Simulation summary

formula, space group, system, theory, remark, result, measured
LaCsSeTe, "R3m, no. 160", -, DFT (r2SCAN), -, electron effective mass 0.57 m_0, -
InScRb2Br6, "R3, no. 146", fixed K2ScInBr6 cell, DFT-LDA, -, calculated energy band gap 2.04 eV, -
InK5O4, "P2/m, no. 10", -, DFT (r2SCAN), -, formation energy per atom -1.23 eV atom⁻¹, -
CdNaCsSe2, "I-4m2, no. 119", -, PET-OMat-S (machine-learned potential), -, G_Hill 9.26 GPa; Hill Young's modulus EH 23.70 GPa; C11 41.41 GPa; C12 8.66 GPa; C13 8.82 GPa; C33 28.20 GPa, -
TiVB2, "Amm2, no. 38", at a pressure of 10 GPa, DFT (r2SCAN), -, density of electronic states g(E) within roughly 0.2 eV on either side of the Fermi level 0.424 states/eV per atom; Fermi-surface average of vF 4.022 10⁵ m/s, -
La2SH4, "R-3m, no. 166", -, DFT (r2SCAN), -, calculated density 5.063 g/cm^3; nearest-neighbor distance averaged over all atoms 2.454 Å; a-axis lattice constant 4.016 Å; c lattice constant 22.11 Å; average distance from the La site to its 7 nearest neighbors 2.439 Å, -
KBaSeI, P4/mmm, -, HSE06+BSE, -, ground-state direct-exciton binding energy 0.553 eV; lowest bright exciton energy 2.658 eV; n at 589 nm including e–h interaction 2.337, -
CuZrMg2, "I4/mmm, no. 139", -, PET-OMat-S (machine-learned potential), -, bulk elastic modulus 67 GPa, -
Sn3Ni2Cu4Sb3, "R32, no. 155", -, TM, doubtful: the cell isn't fully relaxed, formation energy per atom -0.16 eV atom⁻¹, -
PbSn3Si2, "Imm2, no. 44", ε_biax = +2.4% in the (100) plane, TPSS, -, density of electronic states g(E) within roughly 0.2 eV on either side of the Fermi level 0.134 states/eV per atom, -
GaAl3P2AsSb, "Pmm2, no. 25", -, DFT (PBEsol), -, formation energy per atom -0.34 eV atom⁻¹, -
InGaNAs, "Pmn2_1, no. 31", ε_biax = -1% in the (001) plane, DFT (r2SCAN), -, density of electronic states g(E) within roughly 0.2 eV on either side of the Fermi level 0.017 states/eV per atom; strain energy Es 1.565 meV per atom; average in-plane stress (tensile positive) -1.353 GPa, -
Sn3Si, Pmma, -, r2SCAN+SOC, -, atomic volume 31.1 A^3/atom, -
SrPdSi3, I4mm, -, DFT (r2SCAN), -, bulk elastic modulus 93 GPa, -
wulfenite (lead(II) molybdate), "I4_1/a, no. 88", -, vdW-DF-C09, -, atomic volume 14.7 A^3/atom, volume = 14.88 Å³/atom (diffraction)
hexagonal GST-147, -, uniaxially strained by +2.4% along [1-100], hybrid DFT (HSE06), -, calculated smallest valence-to-conduction band gap at the same k-point 0.394 eV, -
BiSbS3, Pmn21, -, DSH, -, calculated energy band gap 1.79 eV, -
HfIrCu, Cmcm, -1.5% biaxial strain in the (010) plane, r2SCAN+rVV10, -, atomic volume 15.7 A^3/atom, -
beta-silver aluminum oxide, -, "-3.6% biaxial strain parallel to (001), zero out-of-plane strain", DFT (r2SCAN), without LO-TO splitting, maximum zone-center phonon frequency (no LO-TO splitting) 931 cm⁻¹, "unstrained AgAlO2 (3-layer polytype, R-3m): highest zone-centre phonon = 711 cm⁻¹ (powder, Raman)"
ZnSiN2, R-3m, at 6 GPa, PET-OMat-S+D3(BJ) (machine-learned potential), -, atomic volume 8.4 A^3/atom, -
CaMg3Si2, Pn-3m, -, DFT (r2SCAN), -, mean phonon thermal conductivity κph at a temperature of 300 K 2.900 W/m·K; mean κ_lat of the monoisotopic crystal at T = 300 K 2.936 W/m·K, -
In5ScN6, "P3m1, no. 156", -, DFT (r2SCAN), -, electron effective mass 0.10 m_0, -
InAlSi2O7, "C2, no. 5", -, TASK, doubtful, hole effective mass mh* harmonically averaged over directions 1.778 m_0, -
Rb4TeSe, "P4/mmm, no. 123", -, hybrid DFT (HSE06), -, min. optical phonon freq. at Γ (imag. as negative) 45.95 cm⁻¹, -
NaKTeBr6, "P312, no. 149", -, DFT (PBEsol), -, electron effective mass 1.37 m_0, -
Al4ZrSc, "F-43m, no. 216", -, hybrid DFT (HSE06), -, atomic volume 17.7 A^3/atom, -
skutterudite iridium triantimonide, -, -, DFT (PBEsol), -, calculated smallest valence-to-conduction band gap at the same k-point 0.171 eV, -
Ag3CuSi2Se6, "P1, no. 1", -, DFT (PBEsol), without LO-TO splitting, maximum zone-center phonon frequency (no LO-TO splitting) 440 cm⁻¹, -
Mg2Sn2S3Se, "Pmm2, no. 25", -, hybrid DFT (HSE06), -, atomic volume 28.9 A^3/atom, -
K3FrI4, "Cmmm, no. 65", -, HISS+SOC, -, calculated energy band gap 4.69 eV, -
chalcopyrite copper gallium telluride, "I-42d, no. 122", uniaxially strained by +0.75% along [001], DFT (r2SCAN), -, calculated energy band gap 0.72 eV, unstrained CuGaTe2 (I-42d): band gap = 1.2 eV
Cd2MgS2Se, "Imm2, no. 44", -, DFT (r2SCAN), -, min. optical phonon freq. at Γ (imag. as negative) 50.25 cm⁻¹; average high-frequency dielectric constant 5.048; n∞ (orientational average) 2.247, -